Computed values

When Co2AgAl4 (R-3m) is calculated with DFT-PBEsol, the enthalpy of formation is -0.19 eV per atom. When the point defect Pt_{Rh} in RhNi3Al4 (P4/mmm) (1 of 4 replaced) is calculated with OFR2 (remark: doubtful: it includes the strain energy of another functional's geometry), the substitution energy E_sub is 0.26 eV. We ran DFT-PBEsol on Mn substituting for Ti (site 2 of 3) in Ti10Ge7 (P-31m) (1 in 20) and found that its DOS near EF (about ±0.4 eV) is 0.708 states/eV per atom, its spin polarization near the Fermi level is 2.73 %, its total magnetic moment per cell is 1.472 Bohr magnetons and its maximum local spin moment is 1.735 Bohr magnetons. When Ti4VGe3 (100) (I4/mcm) (9.9 Å thick film) is calculated with DFT (r2SCAN), the DOS near EF (about ±0.2 eV) is 0.639 states/eV per atom, the spin polarization near the Fermi level is -0.82 % and the maximum local spin moment is 1.127 Bohr magnetons. We ran LAK on InAl2AsSb2 (P1) and found that its calculated largest energy gap near the Fermi level is 0.889 eV and its calculated energy gap between occupied and unoccupied states is 0.889 eV. We ran DFT (r2SCAN) on the neutral point defect V_{F} in LiBaAlF6 (P312) (cell size N_atoms = 27) and found that its average displacement of first-nearest-neighbor atoms away from the defect site is 0.070 Å and its largest displacement of a host atom is 0.140 Å. When HfPt7 (100) (I4/mmm) (3.9 Å thick film) is calculated with DFT (r2SCAN), the DOS near EF (about ±0.2 eV) is 1.137 states/eV per atom. We ran r2SCAN+rVV10 on the neutral point defect Li_{i} in Sn3Br2I4 (P-3m1) (cell size N_atoms = 36) (remark: doubtful) and found that its total magnetic moment per cell is 0.333 Bohr magnetons and its maximum local spin moment is 0.057 Bohr magnetons. When AuAg4Sn (Pm) is calculated with MACE-MPA-0 (machine-learned potential), the cell volume per atom is 19.2 Å3/atom. We ran optB86b-vdW on the neutral point defect V_{Hf} (site 4 of 5) in ordered Hf2.5Zr0.5N2O3 (Cm) (32 atoms per supercell, pure elements as reference) (remark: doubtful: it includes the strain energy of another functional's geometry) and found that its formation energy is 13.88 eV. We ran MACE-MPA-0 (machine-learned potential) on Ni2Ge (P-62m) and found that its cell volume per atom is 11.9 Å3/atom. When the (001) surface of YWN3 (C2/c) (5.8 Å film) is calculated with TM (remark: doubtful: it includes the strain energy of another functional's geometry), the surface energy γ is 1.43 J m-2. When the (100) surface of WCr5 (C2/m) (8.6 Å film) is calculated with optPBE-vdW, the DOS near EF (about ±0.2 eV) is 0.964 states/eV per atom. When Sc3NiAl3Si2 (10-10) (P-62m) (11.3 Å thick film) is calculated with PET-OMat-S (machine-learned potential), the surface energy γ is 1.35 J m-2. As measured, undoped ScVO4 (I41/amd) has an optical gap of 3.49 eV (77 K, lowest band of the luminescence excitation spectrum). When the point defect Re_{Sc} in zircon-type ScVO4 (1 of 6 replaced) is calculated with DFT-PBEsol (remark: doubtful: the moment doesn't fit the electron count, so bands are partly filled on this k-mesh), the calculated largest energy gap near the Fermi level is 1.911 eV and the calculated energy gap between occupied and unoccupied states is 0.000 eV. Experimentally, LaNbO4 (C2/c) has an optical gap of 4.35 eV (from a fit that allows for excitons, at an unstated temperature, by diffuse reflectance, on a powder). We ran hybrid DFT (HSE06) on fergusonite LaNbO4 and found that its calculated largest energy gap near the Fermi level is 5.293 eV and its calculated energy gap between occupied and unoccupied states is 5.293 eV. When Co3PtNi3 (10-10) (P6_3/m) (11.5 Å thick film) is calculated with DFT (r2SCAN), the surface energy γ is 2.33 J m-2. In the lab, CaNi2 (Fd-3m) shows a band gap of 0 eV (a metal, no gap). When CaNi2 (P6_3/mmc) is calculated with HSE03, the calculated energy band gap is 0.00 eV. When Pt4GaSi (P4/mmm) is calculated with DFT (r2SCAN), the DOS near EF (about ±0.4 eV) is 0.188 states/eV per atom. We ran rVV10 on Sn2TeS6 (P-31m) and found that its K0 is 34 GPa. When undoped CdS (sphalerite, F-43m) is measured, the band gap is 2.4 eV. We ran hybrid DFT (HSE06) on the point defect Sb_{Cd} in zinc blende CdS (1 of 16 replaced) and found that its calculated largest energy gap near the Fermi level is 1.662 eV and its calculated energy gap between occupied and unoccupied states is 0.000 eV. When Ir5Pt3Ni2 (Cm) is calculated with SevenNet-l3i5 (machine-learned potential), the cell volume per atom is 14.3 Å3/atom. When the neutral point defect V_{Mn} in MnCr2Se4 (P-1) (cell size N_atoms = 28) is calculated with DFT (r2SCAN) (remark: doubtful: the moment doesn't fit the electron count, so bands are partly filled on this k-mesh), the total magnetic moment per cell is 3.626 Bohr magnetons and the maximum local spin moment is 4.048 Bohr magnetons. When the neutral point defect V_{N} (site 4 of 5) in GaAl5N5P (Cm) (cell size N_atoms = 36) is calculated with hybrid DFT (HSE06) (remark: doubtful: a hybrid seldom loses a moment, so this one has probably kept a false state from its start), the calculated largest energy gap near the Fermi level is 0.582 eV, the calculated energy gap between occupied and unoccupied states is 0.000 eV, the total magnetic moment per cell is 0.000 Bohr magnetons and the maximum local spin moment is 0.000 Bohr magnetons. When ordered Sc3AsSe0.5S0.5 (Pm) is calculated with PET-MAD-S 1.6 (machine-learned potential), the isotropic aggregate VS is 3.229 km s⁻¹ and the elastic Debye temperature θD is 386.7 K. When a two-dimensional structure of MoTlOI4 (C2) (1 monolayer) is calculated with hybrid DFT (HSE06) (remark: not the ground state), the VBM depth below vacuum is 6.32 eV. When the (001) surface of LaIrGe2 (Cmcm) (8.7 Å film) is calculated with rev-vdW-DF2, the vacuum work function is 4.10 eV. We ran DFT (r2SCAN) on the neutral point defect V_{Hf} in Hf3RhCoCuAl3 (P-6) (cell size N_atoms = 27) and found that its DOS near EF (about ±0.4 eV) is 0.500 states/eV per atom. When Na substituting for Mg in Mg3HgS4 (P-43m) (1 in 12) is calculated with AM05 (remark: doubtful: it includes the strain energy of another functional's geometry), the substitution energy E_sub is 2.51 eV. We ran DFT (LDA) on CsYbI3 (Pnma) (remark: doubtful: it includes the strain energy of another functional's geometry) and found that its enthalpy of formation is -1.94 eV per atom. When a two-dimensional structure of ZrSnSSe3 (Pm) (1 monolayer) is calculated with rev-vdW-DF2, the harmonic average of the effective mass of holes over crystal directions is 0.279 mₑ. We ran DFT (LDA) on Zr2N2S (11-20) (P-3m1) (5.4 Å thick film) and found that its calculated direct gap Eg,dir is 0.744 eV.